[PET-OMAD-S (machine-learned potential)] Rb2SrCdSb2 (P-4m2): cell volume per atom = 37.5 Å^3/atom
[EAM (force field)] khatyrkite (CuAl2), [100] axis strained uniaxially by -2.25%: cell volume per atom = 14.6 Å^3/atom [expt.: unstrained CuAl2 (I4/mcm): volume 14.96 Å³/atom (diffraction)]
[EAM (force field)] Ni8PtPdCo2 (C2/m, no. 12): cell volume per atom = 11.5 Å^3/atom
[rVV10] C10H8Cl2CuI2N2 (P-1, no. 2): cell volume per atom = 13.4 Å^3/atom [expt.: volume 13.66 Å³/atom (120 K, diffraction)]
[AM05] AgHg2InS4 (Cm): cell volume per atom = 25.2 Å^3/atom
[DFT-r2SCAN] Ir3Si (I4/mcm, no. 140), (001)-plane biaxial strain: +3%: cell volume per atom = 14.2 Å^3/atom
[Stillinger-Weber (force field)] Cd3Hg2Se3TeS (Cm): cell volume per atom = 28.4 Å^3/atom
[CHGNet 0.3.0 (machine-learned potential)] calcium ferrite-type CaAl2O4 (Pnma): cell volume per atom = 9.7 Å^3/atom [expt.: CaAl2O4 (P21/c): volume 12.73 Å³/atom (diffraction)]
[MACE-MPA-0 (machine-learned potential)] SnCdZn2Co2 (Amm2, no. 38): cell volume per atom = 17.3 Å^3/atom
[SevenNet-l3i5 (machine-learned potential)] Fe4Co4PtNi (Amm2), -3% uniaxial strain along [001]: cell volume per atom = 11.5 Å^3/atom
[SevenNet-0 (machine-learned potential)] NbSi2C3 (P3m1, no. 156), external pressure of 6 GPa: cell volume per atom = 11.4 Å^3/atom
[rev-vdW-DF2] SnTiHfS6 (P3m1, no. 156): cell volume per atom = 21.3 Å^3/atom